Relaxed structures from a DFT study of Ni on In's site in In2O3 (Ia-3)

They can include metastable forms and reference structures, such as a clean host or a free molecule. Learned potentials proposed many of the starting structures, and made any amorphous part.

A periodic cell (In31NiO48, charge -1, net moment 2 μB), relaxed in HSE06 with forces of up to 0.12 eV/Å left:
80
Lattice="0 0 -10.1568 0 10.1568 0 10.1568 0 0" pbc="T T T"
In 7.64 7.299 -10.156
In 7.662 2.15 -10.142
O 3.669 1.347 -9.188
O 6.508 3.723 -9.19
O 1.426 6.424 -9.199
O 8.768 8.828 -9.226
O 9.222 1.387 -8.831
O 0.97 3.67 -8.812
O 6.053 6.5 -8.817
O 4.104 8.733 -8.821
O 1.327 9.223 -8.772
O 6.423 0.96 -8.732
O 3.731 4.104 -8.74
O 8.818 6.051 -8.736
In 5.085 2.534 -7.968
In 0.016 7.663 -8.009
In 8.005 10.139 -7.666
In 2.19 5.086 -7.625
In 7.278 5.075 -7.628
In 2.856 10.153 -7.644
In 10.152 2.515 -7.302
In 5.08 7.625 -7.282
O 1.346 0.971 -6.489
O 8.813 4.102 -6.503
O 3.737 6.05 -6.504
O 6.433 9.187 -6.511
O 4.103 1.418 -6.427
O 6.049 3.655 -6.421
O 0.968 6.508 -6.436
O 9.195 8.729 -6.427
O 8.732 1.338 -6.054
O 1.418 3.732 -6.055
O 6.501 6.418 -6.052
O 3.655 8.814 -6.057
In 5.077 0 -5.081
In 10.155 0 -5.081
In 2.533 2.191 -5.074
In 7.624 2.877 -5.077
In 5.077 5.078 -5.081
In 10.156 5.078 -5.081
In 2.53 7.279 -5.084
In 7.621 7.965 -5.088
O 6.499 1.342 -4.105
O 3.654 3.738 -4.109
O 8.737 6.424 -4.107
O 1.422 8.819 -4.108
O 3.722 0.969 -3.651
O 0.959 1.427 -3.735
O 9.186 3.648 -3.725
O 6.417 4.106 -3.658
O 1.341 6.054 -3.659
O 4.105 6.501 -3.741
O 6.051 8.738 -3.735
O 8.808 9.185 -3.673
In 5.074 2.531 -2.879
In 0.002 7.641 -2.86
In 2.149 0.017 -2.495
In 7.298 0.003 -2.518
In 2.876 5.081 -2.534
In 7.964 5.07 -2.537
In 10.138 2.493 -2.153
In 5.069 7.622 -2.194
O 8.827 0.933 -1.389
O 1.337 4.105 -1.426
O 6.423 6.052 -1.421
O 9.184 6.486 -1.35
O 3.731 9.196 -1.429
O 6.05 1.423 -1.341
O 4.101 3.656 -1.345
O 0.932 8.769 -1.331
O 8.728 3.732 -0.963
O 3.647 6.433 -0.972
O 6.485 8.809 -0.974
O 1.386 1.328 -0.936
In 5.077 0 -0.003
Ni 10.155 0 -0.002
In 2.514 2.857 -0.006
In 5.077 5.078 -0.003
In 10.155 5.078 -0.003
In 2.492 8.006 -0.02

A periodic cell (In31NiO48, net moment 1 μB), relaxed in HSE06:
80
Lattice="0 0 -10.1568 0 10.1568 0 10.1568 0 0" pbc="T T T"
In 7.656 2.157 -10.133
In 2.517 2.862 -10.148
O 8.822 8.87 -9.287
O 3.672 1.349 -9.197
O 6.514 3.727 -9.188
O 1.425 6.443 -9.197
O 9.28 1.337 -8.867
O 0.961 3.676 -8.81
O 6.056 6.514 -8.824
O 4.074 8.739 -8.82
O 1.289 9.283 -8.826
O 6.44 0.962 -8.732
O 3.73 4.107 -8.736
O 8.816 6.082 -8.741
In 5.087 2.542 -7.963
In 0.024 7.657 -8.002
In 7.998 10.134 -7.66
In 2.861 0.01 -7.641
In 2.195 5.088 -7.617
In 7.28 5.086 -7.626
In 0.009 2.519 -7.297
In 5.07 7.623 -7.285
O 1.348 0.962 -6.484
O 8.82 4.101 -6.515
O 3.735 6.053 -6.5
O 6.429 9.186 -6.518
O 4.105 1.423 -6.427
O 6.052 3.659 -6.423
O 0.969 6.516 -6.433
O 9.193 8.73 -6.448
O 8.738 1.339 -6.082
O 1.422 3.731 -6.052
O 6.497 6.421 -6.056
O 3.643 8.821 -6.059
In 5.077 0 -5.081
In 10.156 -0.001 -5.081
In 2.54 2.195 -5.07
In 7.622 2.875 -5.088
In -0.001 5.079 -5.081
In 5.077 5.078 -5.081
In 2.532 7.281 -5.073
In 7.614 7.961 -5.091
O 6.512 1.335 -4.103
O 3.657 3.735 -4.106
O 8.732 6.425 -4.11
O 1.417 8.817 -4.08
O 0.961 1.425 -3.714
O 9.185 3.641 -3.729
O 6.42 4.103 -3.661
O 4.102 6.498 -3.738
O 6.048 8.733 -3.734
O 8.806 9.194 -3.678
O 3.725 0.97 -3.643
O 1.335 6.055 -3.646
In 5.085 2.533 -2.878
In 10.145 7.637 -2.865
In 2.156 0.022 -2.502
In 2.874 5.07 -2.536
In 7.96 5.069 -2.544
In 7.293 10.145 -2.522
In 10.13 2.499 -2.16
In 5.068 7.615 -2.198
O 1.338 4.074 -1.421
O 6.424 6.049 -1.426
O 9.193 6.48 -1.352
O 3.714 9.194 -1.43
O 8.865 0.874 -1.335
O 6.08 1.417 -1.342
O 4.099 3.643 -1.337
O 0.875 8.819 -1.294
O 8.729 3.713 -0.965
O 3.64 6.429 -0.974
O 6.482 8.808 -0.964
O 1.331 1.286 -0.874
In 5.077 0 -0.003
Ni 10.155 0 -0.002
In 5.077 5.078 -0.002
In 10.155 5.078 -0.003
In 7.637 7.294 -0.014
In 2.498 7.999 -0.029

A periodic cell (In31NiO48, charge -1, net moment 2 μB), relaxed in DD-RSH-CAM:
80
Lattice="0 0 -10.1568 0 10.1568 0 10.1568 0 0" pbc="T T T"
In 7.633 7.29 -10.154
In 7.657 2.156 -10.144
O 3.67 1.351 -9.186
O 6.495 3.72 -9.187
O 1.414 6.427 -9.198
O 8.756 8.809 -9.201
O 9.198 1.399 -8.811
O 0.972 3.671 -8.808
O 6.05 6.49 -8.809
O 4.109 8.743 -8.814
O 1.347 9.199 -8.76
O 6.426 0.962 -8.744
O 3.726 4.104 -8.748
O 8.81 6.046 -8.746
In 5.083 2.532 -7.973
In 0.014 7.657 -8.003
In 7.999 10.142 -7.66
In 2.184 5.084 -7.627
In 7.274 5.074 -7.628
In 2.865 10.151 -7.637
In 10.149 2.522 -7.293
In 5.081 7.625 -7.277
O 1.35 0.973 -6.488
O 8.805 4.105 -6.493
O 3.73 6.049 -6.498
O 6.435 9.184 -6.5
O 4.103 1.411 -6.432
O 6.048 3.662 -6.428
O 0.971 6.496 -6.439
O 9.194 8.741 -6.43
O 1.41 3.727 -6.055
O 6.494 6.425 -6.053
O 3.665 8.806 -6.054
O 8.742 1.344 -6.049
In 5.077 0 -5.081
In 10.156 0 -5.081
In 2.531 2.186 -5.075
In 7.624 2.881 -5.078
In 5.077 5.078 -5.081
In 10.155 5.078 -5.08
In 2.53 7.274 -5.085
In 7.622 7.971 -5.087
O 6.49 1.35 -4.107
O 3.66 3.731 -4.11
O 8.744 6.429 -4.107
O 1.412 8.811 -4.113
O 3.719 0.972 -3.662
O 0.96 1.415 -3.732
O 9.183 3.659 -3.723
O 6.424 4.106 -3.664
O 1.349 6.051 -3.669
O 4.106 6.495 -3.734
O 6.051 8.745 -3.73
O 8.805 9.183 -3.674
In 5.073 2.531 -2.884
In 0.004 7.634 -2.869
In 2.155 0.014 -2.502
In 7.29 0.005 -2.524
In 2.881 5.082 -2.534
In 7.97 5.073 -2.535
In 10.141 2.499 -2.159
In 5.072 7.623 -2.188
O 8.807 0.958 -1.402
O 4.104 3.666 -1.353
O 1.344 4.11 -1.416
O 6.428 6.051 -1.414
O 9.183 6.485 -1.353
O 0.957 8.756 -1.351
O 3.728 9.195 -1.418
O 6.045 1.413 -1.348
O 1.399 1.347 -0.96
O 8.739 3.729 -0.965
O 3.658 6.436 -0.975
O 6.484 8.806 -0.975
In 5.077 -0.001 -0.002
Ni 10.155 0 -0.003
In 2.52 2.866 -0.008
In 5.077 5.079 -0.002
In 10.156 5.078 -0.002
In 2.498 8 -0.017

A periodic cell (In31NiO48, charge +1), relaxed in HSE06 with forces of up to 0.16 eV/Å left:
80
Lattice="0 0 -10.1568 0 10.1568 0 10.1568 0 0" pbc="T T T"
Ni 0.004 0.004 -10.153
In 5.084 0.006 -10.151
In 0.006 5.084 -10.151
In 5.084 5.085 -10.151
In 7.663 2.156 -10.123
In 2.528 2.879 -10.114
O 8.903 8.916 -9.352
O 3.694 1.365 -9.196
O 6.53 3.733 -9.179
O 1.425 6.475 -9.189
O 9.366 1.264 -8.904
O 1.252 9.366 -8.893
O 0.96 3.695 -8.791
O 6.057 6.531 -8.822
O 4.044 8.761 -8.8
O 6.474 0.968 -8.732
O 3.734 4.119 -8.723
O 8.812 6.126 -8.749
In 5.105 2.56 -7.951
In 0.034 7.663 -8.001
In 8.013 10.136 -7.651
In 2.878 0.043 -7.629
In 2.205 5.105 -7.597
In 7.285 5.104 -7.618
In 0.043 2.528 -7.278
In 5.064 7.63 -7.273
O 1.365 0.961 -6.462
O 8.834 4.112 -6.519
O 3.739 6.066 -6.485
O 9.2 8.744 -6.463
O 6.436 9.191 -6.519
O 4.119 1.433 -6.423
O 6.066 3.672 -6.418
O 0.977 6.531 -6.424
O 8.761 1.357 -6.113
O 6.497 6.43 -6.054
O 1.433 3.734 -6.038
O 3.638 8.835 -6.045
In 0.006 0.006 -5.073
In 5.084 0.006 -5.072
In 2.56 2.206 -5.052
In 7.629 2.884 -5.093
In 0.006 5.085 -5.072
In 5.084 5.085 -5.072
In 2.539 7.285 -5.053
In 7.609 7.963 -5.093
O 6.531 1.335 -4.1
O 3.672 3.739 -4.091
O 8.735 6.435 -4.107
O 1.408 8.813 -4.031
O 0.968 1.425 -3.682
O 9.191 3.638 -3.72
O 6.43 4.103 -3.66
O 4.102 6.497 -3.727
O 6.049 8.736 -3.722
O 8.803 9.209 -3.683
O 3.732 0.978 -3.626
O 1.334 6.058 -3.626
In 5.104 2.539 -2.872
In 10.124 7.641 -2.867
In 2.155 0.034 -2.494
In 2.884 5.064 -2.528
In 7.963 5.064 -2.548
In 7.29 10.125 -2.516
In 5.064 7.609 -2.194
In 10.136 2.506 -2.144
O 1.356 4.044 -1.396
O 6.435 6.05 -1.421
O 9.209 6.474 -1.354
O 3.694 9.201 -1.413
O 8.916 0.804 -1.253
O 6.125 1.408 -1.344
O 4.112 3.638 -1.323
O 0.804 8.904 -1.241
O 8.743 3.694 -0.956
O 3.638 6.437 -0.966
O 6.474 8.804 -0.948
O 1.264 1.253 -0.791
In 7.641 7.29 -0.032
In 2.506 8.014 -0.021

A periodic cell (In31NiO48, net moment 3 μB), relaxed in HSE06:
80
Lattice="0 0 -10.1568 0 10.1568 0 10.1568 0 0" pbc="T T T"
In 2.517 2.864 -10.152
In 7.656 2.15 -10.14
O 8.827 8.866 -9.296
O 3.677 1.353 -9.203
O 6.512 3.722 -9.195
O 1.421 6.448 -9.204
O 9.279 1.334 -8.867
O 0.962 3.679 -8.811
O 8.81 6.079 -8.753
O 6.051 6.509 -8.827
O 4.074 8.742 -8.821
O 1.291 9.286 -8.837
O 6.444 0.958 -8.743
O 3.728 4.108 -8.745
In 5.089 2.542 -7.97
In 0.021 7.655 -8.014
In 8.003 10.136 -7.664
In 2.865 0.012 -7.647
In 2.193 5.088 -7.622
In 7.276 5.083 -7.632
In 0.01 2.519 -7.297
In 5.07 7.622 -7.286
O 1.353 0.961 -6.486
O 8.818 4.103 -6.518
O 3.733 6.051 -6.505
O 9.194 8.733 -6.46
O 6.433 9.185 -6.521
O 4.109 1.419 -6.437
O 6.052 3.659 -6.43
O 0.97 6.511 -6.442
O 8.745 1.342 -6.082
O 1.419 3.725 -6.055
O 6.496 6.42 -6.062
O 3.647 8.816 -6.062
In 2.544 2.191 -5.075
In 7.622 2.876 -5.093
In -0.001 5.076 -5.087
In 5.078 5.076 -5.087
In 2.533 7.275 -5.08
In 7.611 7.961 -5.098
In -0.001 10.154 -5.087
In 5.078 10.154 -5.087
O 6.509 1.336 -4.111
O 3.66 3.732 -4.111
O 8.737 6.427 -4.119
O 1.411 8.809 -4.091
O 3.722 0.967 -3.652
O 0.962 1.419 -3.713
O 9.185 3.641 -3.732
O 6.423 4.101 -3.669
O 1.338 6.049 -3.655
O 4.104 6.493 -3.743
O 6.046 8.733 -3.737
O 8.803 9.191 -3.687
In 5.086 2.529 -2.888
In 10.145 7.633 -2.876
In 7.963 5.064 -2.551
In 2.152 0.016 -2.51
In 2.879 5.069 -2.541
In 7.291 10.14 -2.526
In 10.134 2.497 -2.16
In 5.066 7.61 -2.203
O 6.082 1.409 -1.353
O 1.345 4.072 -1.42
O 6.428 6.044 -1.429
O 9.194 6.473 -1.363
O 3.711 9.195 -1.431
O 8.865 0.867 -1.336
O 4.104 3.642 -1.347
O 0.877 8.817 -1.306
O 8.735 3.704 -0.97
O 3.643 6.43 -0.979
O 6.478 8.799 -0.971
O 1.328 1.286 -0.878
In -0.001 5.076 -0.008
In 5.078 5.076 -0.008
In 7.638 7.289 -0.021
In 2.499 8.002 -0.033
Ni -0.001 10.155 -0.008
In 5.078 10.154 -0.008

A periodic cell (In31NiO48, net moment 1 μB), relaxed in HSE06 with forces of up to 0.22 eV/Å left:
80
Lattice="0 0 -10.1568 0 10.1568 0 10.1568 0 0" pbc="T T T"
In 7.663 2.153 -10.109
In 2.503 2.852 -10.139
O 8.891 8.928 -9.353
O 3.667 1.352 -9.208
O 6.512 3.734 -9.184
O 1.422 6.454 -9.205
O 1.255 9.334 -8.904
O 9.219 1.407 -8.806
O 0.964 3.69 -8.81
O 8.813 6.114 -8.754
O 6.058 6.525 -8.838
O 4.048 8.744 -8.827
O 6.42 0.957 -8.733
O 3.724 4.105 -8.745
In 5.083 2.546 -7.966
In 0.034 7.673 -8.026
In 2.856 0.019 -7.656
In 8.01 0.007 -7.66
In 2.194 5.092 -7.622
In 7.274 5.101 -7.63
In -0.001 2.532 -7.288
In 5.069 7.632 -7.297
O 1.35 0.96 -6.489
O 8.809 4.118 -6.512
O 3.739 6.053 -6.511
O 9.195 8.741 -6.477
O 6.436 9.191 -6.526
O 4.101 1.419 -6.436
O 6.054 3.661 -6.427
O 0.968 6.519 -6.45
O 1.422 3.73 -6.052
O 6.491 6.428 -6.063
O 3.644 8.823 -6.073
O 8.742 1.345 -6.048
In 2.537 2.187 -5.066
In 7.617 2.879 -5.084
In 0 5.076 -5.087
In 5.078 5.076 -5.087
In 2.538 7.272 -5.089
In 7.618 7.965 -5.107
In -0.001 10.154 -5.087
In 5.078 10.155 -5.087
O 6.511 1.329 -4.1
O 3.665 3.724 -4.11
O 8.734 6.422 -4.122
O 1.413 8.806 -4.125
O 0.961 1.411 -3.697
O 9.187 3.633 -3.724
O 6.417 4.099 -3.663
O 1.346 6.034 -3.662
O 4.102 6.491 -3.746
O 6.054 8.733 -3.737
O 8.806 9.191 -3.685
O 3.72 0.961 -3.647
In 5.087 2.52 -2.877
In -0.001 7.62 -2.885
In 7.962 5.06 -2.552
In 2.881 5.051 -2.543
In 2.144 10.145 -2.513
In 7.301 10.133 -2.518
In 5.072 7.606 -2.207
In 10.122 2.479 -2.148
O 1.343 4.037 -1.419
O 6.431 6.047 -1.428
O 9.191 6.462 -1.363
O 0.937 8.745 -1.368
O 3.735 9.196 -1.441
O 8.901 0.818 -1.269
O 6.108 1.408 -1.347
O 4.098 3.627 -1.336
O 8.734 3.697 -0.968
O 3.644 6.418 -0.99
O 6.488 8.8 -0.966
O 1.264 1.224 -0.821
In 2.493 7.998 -0.064
In -0.001 5.076 -0.008
In 5.078 5.076 -0.008
In 7.652 7.3 -0.035
Ni -0.001 10.154 -0.008
In 5.078 10.154 -0.008

A periodic cell (In31NiO48, charge +1), relaxed in DD-RSH-CAM with forces of up to 0.12 eV/Å left:
80
Lattice="0 0 -10.1568 0 10.1568 0 10.1568 0 0" pbc="T T T"
Ni 0.005 0.005 -10.152
In 5.084 0.006 -10.151
In 0.006 5.084 -10.15
In 5.084 5.085 -10.151
In 7.663 2.15 -10.128
In 2.529 2.879 -10.112
O 8.919 8.924 -9.364
O 3.701 1.369 -9.194
O 6.527 3.728 -9.176
O 1.417 6.486 -9.187
O 9.378 1.249 -8.912
O 1.245 9.377 -8.908
O 0.963 3.701 -8.788
O 8.807 6.13 -8.758
O 6.058 6.525 -8.819
O 4.039 8.77 -8.795
O 6.486 0.97 -8.74
O 3.731 4.117 -8.728
In 5.106 2.56 -7.952
In 0.029 7.663 -8.007
In 8.019 10.141 -7.651
In 2.879 0.044 -7.628
In 2.204 5.106 -7.598
In 7.284 5.105 -7.618
In 0.044 2.529 -7.278
In 5.064 7.63 -7.272
O 1.368 0.963 -6.456
O 8.83 4.112 -6.513
O 3.736 6.069 -6.48
O 9.198 8.752 -6.474
O 6.441 9.188 -6.515
O 4.117 1.43 -6.426
O 6.068 3.677 -6.421
O 0.981 6.527 -6.429
O 8.77 1.361 -6.118
O 6.492 6.433 -6.057
O 1.429 3.731 -6.04
O 3.644 8.831 -6.045
In 0.006 0.006 -5.073
In 5.085 0.006 -5.073
In 2.56 2.205 -5.051
In 7.629 2.885 -5.093
In 0.006 5.084 -5.072
In 5.085 5.085 -5.072
In 2.539 7.284 -5.052
In 7.609 7.965 -5.094
O 6.525 1.338 -4.099
O 3.676 3.737 -4.089
O 8.739 6.437 -4.106
O 1.399 8.808 -4.027
O 0.97 1.417 -3.671
O 9.188 3.642 -3.716
O 6.433 4.1 -3.664
O 4.1 6.493 -3.724
O 6.051 8.74 -3.72
O 8.8 9.207 -3.69
O 3.728 0.981 -3.63
O 1.338 6.058 -3.632
In 5.104 2.539 -2.873
In 10.123 7.64 -2.868
In 2.15 0.029 -2.494
In 2.885 5.064 -2.527
In 7.964 5.063 -2.548
In 7.289 10.123 -2.517
In 5.063 7.61 -2.192
In 10.141 2.506 -2.138
O 1.361 4.039 -1.387
O 6.437 6.051 -1.417
O 9.207 6.467 -1.356
O 3.682 9.199 -1.405
O 6.13 1.399 -1.349
O 4.111 3.645 -1.326
O 8.923 0.792 -1.237
O 0.792 8.919 -1.234
O 8.752 3.683 -0.958
O 3.642 6.441 -0.969
O 6.467 8.801 -0.95
O 1.249 1.245 -0.779
In 7.64 7.29 -0.034
In 2.506 8.019 -0.016

A periodic cell (In31NiO48, charge +1), relaxed in DD-RSH-CAM with forces of up to 0.15 eV/Å left:
80
Lattice="0 0 -10.1568 0 10.1568 0 10.1568 0 0" pbc="T T T"
In 5.085 0.005 -10.15
In 0.006 5.086 -10.152
In 5.084 5.084 -10.151
Ni 0.008 0.007 -10.149
In 7.641 2.174 -10.136
In 2.538 2.891 -10.115
O 8.85 8.87 -9.282
O 3.698 1.368 -9.195
O 6.512 3.731 -9.174
O 1.416 6.471 -9.182
O 9.292 1.318 -8.858
O 0.962 3.699 -8.789
O 8.804 6.108 -8.754
O 6.053 6.513 -8.812
O 4.064 8.766 -8.791
O 1.299 9.292 -8.838
O 6.471 0.975 -8.741
O 3.728 4.12 -8.735
In 5.094 2.56 -7.953
In 0.022 7.643 -7.985
In 2.89 0.04 -7.619
In 2.203 5.095 -7.597
In 7.277 5.098 -7.611
In 7.997 10.149 -7.629
In 0.042 2.539 -7.266
In 5.073 7.624 -7.265
O 1.368 0.962 -6.458
O 8.824 4.113 -6.503
O 3.736 6.064 -6.484
O 9.195 8.755 -6.459
O 6.438 9.189 -6.5
O 4.119 1.421 -6.429
O 6.064 3.673 -6.421
O 0.982 6.513 -6.427
O 8.766 1.366 -6.095
O 1.422 3.729 -6.037
O 6.495 6.432 -6.05
O 3.653 8.824 -6.043
In 0.005 0.007 -5.072
In 5.083 0.005 -5.072
In 2.559 2.204 -5.062
In 7.624 2.892 -5.083
In 0.006 5.085 -5.073
In 5.083 5.083 -5.074
In 2.545 7.277 -5.059
In 7.609 7.965 -5.086
O 6.513 1.345 -4.104
O 3.673 3.736 -4.093
O 8.745 6.441 -4.106
O 1.403 8.804 -4.05
O 0.974 1.416 -3.686
O 9.188 3.657 -3.719
O 6.432 4.107 -3.663
O 4.107 6.495 -3.725
O 6.05 8.745 -3.717
O 8.8 9.204 -3.684
O 3.73 0.983 -3.644
O 1.345 6.053 -3.644
In 5.098 2.546 -2.88
In 10.131 7.627 -2.88
In 2.172 0.02 -2.515
In 2.892 5.074 -2.533
In 7.965 5.071 -2.547
In 7.275 10.13 -2.531
In 10.151 2.53 -2.16
In 5.07 7.61 -2.192
O 6.108 1.403 -1.353
O 1.366 4.063 -1.391
O 6.44 6.051 -1.412
O 9.203 6.473 -1.357
O 3.698 9.196 -1.403
O 8.87 0.875 -1.306
O 4.114 3.654 -1.333
O 0.874 8.851 -1.288
O 8.754 3.697 -0.961
O 3.656 6.439 -0.968
O 6.473 8.801 -0.954
O 1.317 1.3 -0.866
In 7.627 7.276 -0.026
In 2.528 7.998 -0.007

A periodic cell (In31NiO48, net moment 1 μB), relaxed in DD-RSH-CAM with forces of up to 0.11 eV/Å left:
80
Lattice="0 0 -10.1568 0 10.1568 0 10.1568 0 0" pbc="T T T"
In 7.652 2.16 -10.117
In 2.518 2.868 -10.141
O 8.848 8.882 -9.303
O 3.671 1.359 -9.203
O 6.5 3.732 -9.181
O 1.409 6.461 -9.202
O 1.281 9.293 -8.866
O 9.179 1.43 -8.781
O 0.969 3.698 -8.807
O 8.8 6.099 -8.762
O 6.049 6.51 -8.825
O 4.052 8.752 -8.819
O 6.418 0.957 -8.743
O 3.723 4.109 -8.749
In 5.082 2.547 -7.968
In 0.015 7.657 -8.016
In 2.866 0.02 -7.648
In 8.002 0.019 -7.643
In 2.19 5.093 -7.622
In 7.267 5.094 -7.625
In 10.153 2.538 -7.281
In 5.07 7.629 -7.289
O 1.356 0.964 -6.484
O 8.803 4.12 -6.5
O 3.732 6.052 -6.504
O 0.97 6.504 -6.453
O 9.186 8.751 -6.479
O 6.437 9.189 -6.511
O 4.103 1.415 -6.441
O 6.052 3.664 -6.428
O 1.409 3.722 -6.053
O 6.487 6.43 -6.062
O 3.662 8.814 -6.07
O 8.752 1.354 -6.031
In 2.54 2.186 -5.073
In 7.618 2.884 -5.076
In 5.078 5.076 -5.087
In 10.156 5.076 -5.086
In 2.537 7.269 -5.097
In 7.616 7.966 -5.101
In -0.001 10.154 -5.087
In 5.078 10.154 -5.087
O 6.494 1.338 -4.104
O 3.668 3.722 -4.111
O 8.745 6.43 -4.12
O 1.402 8.799 -4.142
O 3.719 0.964 -3.663
O 0.97 1.401 -3.694
O 9.185 3.648 -3.72
O 6.423 4.1 -3.669
O 1.353 6.032 -3.674
O 4.103 6.488 -3.746
O 6.053 8.737 -3.733
O 8.799 9.189 -3.689
In 5.085 2.523 -2.884
In 0.002 7.613 -2.893
In 7.965 5.059 -2.551
In 2.889 5.058 -2.549
In 2.155 10.133 -2.53
In 7.289 10.132 -2.526
In 10.14 2.495 -2.157
In 5.074 7.605 -2.206
O 6.103 1.4 -1.355
O 1.356 4.053 -1.41
O 6.433 6.043 -1.425
O 9.187 6.454 -1.366
O 0.977 8.722 -1.394
O 3.738 9.194 -1.431
O 8.874 0.859 -1.308
O 4.106 3.642 -1.348
O 8.747 3.691 -0.971
O 3.657 6.42 -0.992
O 6.485 8.792 -0.97
O 1.307 1.27 -0.87
In 2.503 7.992 -0.057
In -0.001 5.076 -0.008
In 5.078 5.075 -0.008
In 7.638 7.283 -0.033
Ni -0.001 10.155 -0.008
In 5.078 10.155 -0.009

A periodic cell (In31NiO48, net moment 3 μB), relaxed in DD-RSH-CAM with forces of up to 0.15 eV/Å left:
80
Lattice="0 0 -10.1568 0 10.1568 0 10.1568 0 0" pbc="T T T"
In 2.517 2.864 -10.152
In 7.656 2.148 -10.143
O 8.84 8.869 -9.303
O 3.682 1.357 -9.201
O 6.507 3.718 -9.191
O 1.413 6.455 -9.203
O 9.28 1.327 -8.866
O 1.288 9.292 -8.85
O 0.964 3.685 -8.807
O 3.724 4.106 -8.75
O 8.805 6.083 -8.761
O 6.052 6.504 -8.822
O 4.07 8.749 -8.817
O 6.448 0.959 -8.749
In 5.089 2.541 -7.972
In 0.019 7.656 -8.017
In 8.005 10.136 -7.664
In 2.865 0.011 -7.65
In 2.191 5.09 -7.623
In 7.274 5.087 -7.631
In 0.011 2.521 -7.294
In 5.068 7.623 -7.286
O 1.357 0.963 -6.481
O 8.813 4.101 -6.513
O 3.728 6.053 -6.497
O 9.193 8.741 -6.467
O 6.437 9.184 -6.515
O 4.105 1.414 -6.44
O 6.054 3.666 -6.435
O 0.972 6.505 -6.447
O 8.752 1.346 -6.083
O 1.413 3.722 -6.056
O 6.488 6.426 -6.063
O 3.654 8.811 -6.064
In 2.542 2.189 -5.074
In 7.623 2.878 -5.093
In 0 5.076 -5.087
In 5.078 5.076 -5.087
In 2.533 7.274 -5.081
In 7.613 7.963 -5.099
In -0.001 10.154 -5.086
In 5.078 10.155 -5.087
O 6.502 1.34 -4.109
O 3.668 3.726 -4.11
O 8.743 6.43 -4.117
O 1.404 8.805 -4.09
O 3.718 0.968 -3.658
O 0.963 1.411 -3.706
O 9.183 3.647 -3.727
O 6.428 4.099 -3.676
O 1.342 6.051 -3.66
O 4.101 6.486 -3.738
O 6.05 8.738 -3.733
O 8.799 9.188 -3.692
In 5.087 2.529 -2.888
In 10.144 7.632 -2.879
In 7.965 5.062 -2.55
In 2.15 0.016 -2.51
In 2.881 5.065 -2.542
In 7.291 10.14 -2.524
In 10.137 2.496 -2.157
In 5.067 7.611 -2.201
O 6.085 1.402 -1.356
O 4.104 3.648 -1.351
O 1.35 4.069 -1.413
O 6.432 6.046 -1.423
O 9.191 6.467 -1.366
O 3.707 9.194 -1.425
O 8.868 0.86 -1.323
O 0.876 8.825 -1.307
O 8.743 3.697 -0.971
O 3.648 6.434 -0.982
O 6.474 8.795 -0.973
O 1.315 1.283 -0.87
In -0.001 5.076 -0.008
In 5.077 5.076 -0.008
In 7.638 7.289 -0.021
In 2.5 8.004 -0.03
Ni -0.001 10.154 -0.008
In 5.078 10.154 -0.008
